{"formula": "Ga₅InP₃Sb₃", "sg": "P3m1", "xc": "r2SCAN+D3(BJ)", "V/N [Å³ per atom]": 25.0}
{"formula": "BaSe₅Y₂Zn", "sg": "I4/mcm", "xc": "HSE06 hybrid DFT", "V/N [Å³ per atom]": 25.3}
{"formula": "Nb6CN5", "sg": "Amm2", "xc": "r2SCAN meta-GGA", "V/N [Å³ per atom]": 11.6}
{"formula": "La₃LuO₆", "sg": "P3m1", "xc": "optPBE-vdW", "V/N [Å³ per atom]": 15.8}
{"formula": "CaInP", "sg": "P3m1", "xc": "r2SCAN meta-GGA", "V/N [Å³ per atom]": 26.0}
{"formula": "Cu₃Ru₃W₂", "sg": "Amm2", "xc": "GGA-PBEsol", "V/N [Å³ per atom]": 13.2}
{"formula": "CdZn3Hg2S5Se", "sg": "Cm", "case": "+2.4% biaxial strain in the (001) plane", "xc": "PET-MAD-S 1.6+D3(BJ) (machine-learned potential)", "V/N [Å³ per atom]": 23.2}
{"formula": "AlAs₂LaNi₂", "sg": "P-3m1", "xc": "MS0", "V/N [Å³ per atom]": 16.5}
{"formula": "AgGa₂Pd₂", "sg": "P-3m1", "xc": "PET-OMat-S (machine-learned potential)", "V/N [Å³ per atom]": 17.6}
{"formula": "Ag₉Cu", "sg": "P4/mmm", "xc": "EAM (force field)", "V/N [Å³ per atom]": 16.7}
{"formula": "Co₂NiTi", "sg": "P4/mmm", "xc": "EAM (force field)", "V/N [Å³ per atom]": 12.5}
{"formula": "Al₃P₂Sb", "sg": "P3m1", "case": "-2.4% strain applied along the [11-20] axis", "xc": "mBEEF", "V/N [Å³ per atom]": 22.8}
{"formula": "AgAuZn₂Zr₂", "sg": "P-6m2", "case": "at 5 gigapascals", "xc": "SOGGA", "V/N [Å³ per atom]": 16.4}
{"formula": "trigonal BaSi₂", "case": "(11-20) biaxial strain, ε = -0.75%", "xc": "r2SCAN meta-GGA", "V/N [Å³ per atom]": 25.3, "experiment": "unstrained BaSi2 (P-3m1): volume = 25.20 Å³/atom (diffraction)"}
{"formula": "ordered W₀.₅Mo₀.₅SiC₂", "sg": "P3m1", "case": "-1% strain applied along the [0001] axis", "xc": "HISS", "V/N [Å³ per atom]": 11.2}
{"formula": "ordered Ba₀.₅Sr₀.₅Si₂", "sg": "F-43m", "xc": "MACE-MPA-0 (machine-learned potential)", "V/N [Å³ per atom]": 23.3}
{"formula": "AlCoIrZr", "sg": "F-43m", "xc": "r2SCAN meta-GGA", "V/N [Å³ per atom]": 15.1}
{"formula": "AlAs₄BGaIn", "sg": "Pm", "xc": "PBEsol+D4", "V/N [Å³ per atom]": 21.0}
{"formula": "S₅TeTiV₂", "sg": "P3m1", "xc": "r2SCAN+D3(BJ)", "V/N [Å³ per atom]": 19.3}
{"formula": "Ta3Nb3As3Sb2P", "sg": "C2", "case": "-1.5% biaxial strain in the (001) plane", "xc": "BEEF-vdW", "V/N [Å³ per atom]": 18.2}
{"formula": "PdPt", "sg": "C2/m", "xc": "EAM (force field)", "V/N [Å³ per atom]": 14.7}
{"formula": "NbSSe₃W", "sg": "P3m1", "case": "(0001) biaxial strain, ε = +0.8%", "xc": "r2SCAN+D3(BJ)", "V/N [Å³ per atom]": 20.9}
{"formula": "HP3-S₂Si", "xc": "optB86b-vdW", "V/N [Å³ per atom]": 21.6, "experiment": "volume = 21.34 Å³/atom (diffraction)"}
{"formula": "hexagonal Ga2S3", "sg": "P61", "case": "+2% biaxial strain in the (0001) plane", "xc": "r2SCAN meta-GGA", "V/N [Å³ per atom]": 22.7, "experiment": "unstrained Ga2S3 (Cc): volume = 21.34 Å³/atom (294 K, diffraction)"}